Computed values

tetragonal Al3 As2 Sb1 (space group I4̄m2); DFT (r2SCAN); lowest optical phonon frequency at Γ (imaginary shown as negative): 79.83 cm-1
InBiGaAlSb4 (space group C2); DFT (r2SCAN); cell volume per atom: 34.2 Å3/atom
In2Al2PBi3 (space group Pmm2), +2.25% shear strain between [001] and [100]; DFT-PBEsol; E_strained − E_unstrained: 1.344 meV/atom; τ: 0.611 GPa
orthorhombic tridymite (SiO2) (space group C2221), +2% uniaxial strain along [010]; DFT (LDA); cell volume per atom: 13.0 Å3/atom [experiment: unstrained SiO2 (C2221): volume 15.08 Å³/atom (diffraction)]
orthorhombic Ag1 Li2 Sb1 (space group Cmcm), (001) plane strained biaxially by +1.6%; DFT-PBE; length of lattice vector a: 8.222 Å; unit-cell parameter b: 7.506 Å; c: 5.502 Å; ρ: 4.764 g cm⁻³; mean nearest-neighbour (NN) spacing: 2.811 Å; minimum distance from Sb to its nearest neighbors: 2.744 Å
monoclinic Al2 In1 N4 Sc1 (space group Pm); GW (G₀W₀@PBE); theoretical bandgap: 3.35 eV
R8 Si (space group R-3); DFT (r2SCAN) (remark: doubtful); Debye temperature from elastic constants: 661.8 K [experiment: Si (phase not stated): Debye temperature 645 K (listed as high-temperature value)]
monoclinic Pt3 Si8 Ta5 (space group Pm), (001) plane strained biaxially by +0.75%; DFT (r2SCAN); near-Fermi-level density of states (DOS, window half-width ≈ 0.4 eV): 0.371 states/eV per atom; E_strained − E_unstrained: 1.168 meV/atom; half-trace of the in-plane stress tensor (compression negative): 1.698 GPa
tetragonal Mo1 O9 Re2 (space group P4/mmm), (100) plane strained biaxially by +1%; DFT-PBEsol; half-trace of the in-plane stress tensor (compression negative): 6.286 GPa
tetragonal Cu1 In1 Sb1 (space group I4mm); rev-vdW-DF2 (remark: doubtful); near-Fermi-level density of states (DOS, window half-width ≈ 0.2 eV): 0.423 states/eV per atom; avg. Fermi velocity v_F: 8.603 10⁵ m/s
rhombohedral LaGaO3 (space group R-3c), +1.5% biaxial strain in the (0001) plane; DFT (r2SCAN); theoretical direct gap E_g,dir: 4.252 eV [experiment: unstrained LaGaO3 (Pnma): band gap 4.4 eV]
orthorhombic As1 I1 Pb2 (space group Amm2), under 1 GPa; DFT (LDA); cell volume per atom: 29.6 Å3/atom